First-principles data

At the DFT-PBEsol level, TaNbN2 (No. 44) shows a hole mass (harmonic mean over directions) of 0.160 m_e.
At the PET-OMat-S+D3(BJ) (machine-learned potential) level, SbAlPAs (No. 8) shows a formation energy of -0.04 eV per atom.
At the PET-OMAD-S (machine-learned potential) level, Hf5Sb4 (No. 87) shows a formation energy of -0.49 eV per atom.
According to DFT-PBEsol, Ag7Co3 (No. 12) has a density of states within about 0.2 eV of the Fermi level of 0.674 states/eV per atom, a spin polarisation near the Fermi level of -59.03 % and a largest spin moment on one atom of 1.780 μB.
At the AM05 level, Pd (Im-3m) shows a theoretical band gap of 0.00 eV. In experiments on Pd (phase not stated), the band gap is 0 eV (a metal, no gap).
According to HISS, TiIr4Ge3 (No. 139) has a theoretical band gap of 0.00 eV.
At the DFT-r2SCAN level, baddeleyite-type TaNO (at 15 GPa) shows a mean electron effective mass of 0.76 electron masses.
At the HSE06@PBE level, Li14P2N6O3 (P-3) (-2.4% biaxial strain in the (0001) plane) shows a theoretical smallest direct gap of 5.336 eV.
At the SOGGA level, RhCo3Al4 (No. 123) shows a volume of 11.7 Å³ per atom.
At the DFT-PBEsol level, Rb4O8ICl3 (No. 44) (-2% uniaxial strain along [010]) shows a mean electron effective mass of 0.88 electron masses.
At the DFT-r2SCAN level, LiGaCl4 (I-4) (at 1 GPa) shows a volume of 24.1 Å³ per atom.
According to DFT-PBEsol, BaCaRu2O6 (No. 31) (at 7.5 GPa) has a density of states within about 0.4 eV of the Fermi level of 0.782 states/eV per atom.
At the DD-RSH-CAM level, LiBiO2 (No. 129) shows an onset of strong absorption (10 per μm) of 2.006 eV, a reflectance at 589 nm of 26.90 %, a refractive index at 589 nm of 2.923, an extinction coefficient at 589 nm of 0.778, a refractive index at 193 nm of 1.978 and an extinction coefficient at 193 nm of 1.306.
At the HSE06+D3(BJ) level, C54H58Ge2 (No. 2) shows a theoretical smallest direct gap of 1.133 eV and a hole mass (harmonic mean over directions) of 1.554 m_e.
According to DFT-r2SCAN, BaCu4Se3 (Cmcm) has a volume of 20.0 Å³ per atom.
According to rVV10, MnNb2S4Se2 (P3m1) (no spin) has a volume of 20.3 Å³ per atom.
At the r²SCAN+rVV10 level, Zr2TaTe6 (No. 12) (+4.5% shear strain between [100] and [010]) shows a density of states within about 0.2 eV of the Fermi level of 0.432 states/eV per atom.
At the DFT-PBEsol level, In3Al2P5 (No. 12) (-1.2% biaxial strain in the (001) plane) shows a theoretical band gap of 0.00 eV. Measurements on In3Al2P5 (alloy, P63mc) find a band gap of 2.23 eV (nanostructure, 300 K, photoluminescence).
According to TPSS, Ca2NCl (No. 166) (+3% shear strain between [1-100] and [11-20]) (remark: doubtful) has a hole mass (harmonic mean over directions) of 2.295 m_e.
At the TM level, ZrNb3Pt8 (No. 71) shows a density of states within about 0.4 eV of the Fermi level of 0.418 states/eV per atom.
According to DFT-PBEsol, Hg2Zn3Se3Te2 (No. 160) has a volume of 27.1 Å³ per atom.
At the rev-vdW-DF2 level, LiI (No. 194) shows a formation energy of -1.48 eV per atom. Measurements on LiI (Fm-3m) find a formation enthalpy of -65.07 kcal/mol (298 K).
According to MACE-MPA-0 (machine-learned potential), PtIn2GeO6 (R3) (+2.4% uniaxial strain along [0001]) has a volume of 12.4 Å³ per atom.
According to DFT-PBEsol, FePtZnCu (No. 119) (remark: doubtful) has a magnetocrystalline anisotropy (positive for an easy axis) of -0.351 meV/atom.